DFT results

formula; space group; system; experiment; theory; remark; result
Ga5AlP2As4; R3, no. 146; [1-100] axis strained uniaxially by +3.6%; -; hybrid DFT (HSE06); -; calculated band gap 1.3 eV
BeCdO2; I-42d, no. 122; at a pressure of 6 GPa; -; DFT-PBEsol; -; atomic volume 10 Å3/atom
ZrNb2CN2; I4/mmm, no. 139; -; -; MACE-MPA-0 (machine-learned potential); -; "C44 8.10 GPa; VRH Poisson's ratio 0.405; polycrystalline longitudinal sound velocity 7.005 km/s; transverse wave speed cT in a polycrystalline solid 2.796 km/s; Debye temperature from elastic constants 415.9 K"
Be2AsN3; Cmc2_1, no. 36; -; -; DFT-PBEsol; -; "directionally averaged hole effective mass (harmonic mean) 0.803 mₑ; isotropic shear modulus μ (Hill approximation) 153.4 GPa; aggregate Young's modulus Y (VRH) 365.8 GPa; VRH Poisson's ratio 0.192; polycrystalline longitudinal sound velocity 9.635 km/s"
Ga2PSb; R3m; +2.4% biaxial strain in the (0001) plane, other dimensions held; -; r2SCAN+rVV10; -; "strain energy 13.59 meV atom⁻¹; avg. in-plane stress (+ = tension) 3.556 GPa"
NbAl; Cmcm, no. 63; -; -; DFT (r2SCAN); -; atomic volume 17 Å3/atom
Li4Ge4As3P; R3m, no. 160; -; -; DFT (LDA); doubtful: it includes the strain energy of another functional's geometry; ΔE_mix vs. R3m LiGeP and R3m LiGeAs 2.679 meV atom⁻¹
SrHfIrAl; F-43m; -; -; HSE03; -; electron effective mass 0.73 mₑ
LiBa2AgAs2; P-6m2, no. 187; -; -; DFT-PBEsol; doubtful; electron effective mass 0.05 mₑ
YScGaN3; P3m1, no. 156; [1-100] axis strained uniaxially by +0.5%; -; DFT (LDA); -; calculated band gap 0.6 eV
Sc6Co3RuNi2; I4mm; -; -; DFT-PBEsol; -; "ΔE_mix vs. P4/mmm Sc3Ru2Ni and P4/mmm Sc3Co2Ni -4.782 meV atom⁻¹; VRH Poisson's ratio 0.302; polycrystalline longitudinal sound velocity 5.810 km/s; transverse wave speed cT in a polycrystalline solid 3.094 km/s; Debye temperature from elastic constants 417.3 K"
YLa; P-6m2, no. 187; -; -; DFT (r2SCAN); -; "electronic DOS in a window of about ±0.2 eV centered on the Fermi energy 1.985 states/eV per atom; mean magnitude of the group velocity on the Fermi surface 2.577 10⁵ m/s; polarization-averaged intraband plasma energy 3.451 eV; basal-plane Drude plasma energy ħω_p 3.494 eV; intraband plasma frequency ωp (E ∥ c) 3.366 eV; ρ0λ averaged over transport directions 14.47 10⁻¹⁶ Ω m²"
MgCdSn2P4; I-4; -; -; PET-OMAD-S (machine-learned potential); without LO-TO splitting; ω_max(Γ) 360 cm-1
NiMn; Pmmn, no. 59; -; -; HISS; -; electronic DOS in a window of about ±0.4 eV centered on the Fermi energy 0.652 states/eV per atom
Sc2C; P6_3/mmc, no. 194; -; -; MS-B86bl; -; calculated band gap 0.0 eV
LiInO2; P3m1, no. 156; in the LiTlO2 lattice; unstrained LiInO2 (tetragonal, I41/amd): band gap = 4.0 eV (powder, UV-vis diffuse reflectance); B1WC; -; calculated band gap 3.3 eV
L10 VIr; -; ε_biax = +0.5% in the (100) plane; -; DFT (r2SCAN); -; wavenumber of the lowest-lying optical phonon at the Brillouin zone centre (negative if imaginary) 171.4 cm-1
NiAs-type MgTe; P63/mmc; -; MgTe (F-43m): band gap = 3.5 eV (quoted in the Experimental column of Table 1); hybrid DFT (HSE06); -; calculated smallest valence-to-conduction band gap at the same k-point 2.704 eV
Zr4CdGa; I422, no. 97; [110] axis strained uniaxially by +1%; -; hybrid DFT (HSE06); -; calculated band gap 0.0 eV
Ba2Sc2Si2O; I4/mmm; -; -; r2SCAN-L; -; atomic volume 24 Å3/atom
EuY2O4I; P4/mmm; on the lattice of EuSb2O4I; -; DFT (r2SCAN); -; largest atomic spin magnetic moment 6.053 Bohr magnetons
InPbSb2; R-3m, no. 166; -; -; AM05; -; calculated band gap 0.0 eV
smithsonite (ZnCO3); R-3c; -; -; DD-RSH-CAM; -; calculated smallest valence-to-conduction band gap at the same k-point 9.270 eV
BaSrPCl; R3m, no. 160; -; -; AFQMC; -; energy of cohesion 4.007 eV atom⁻¹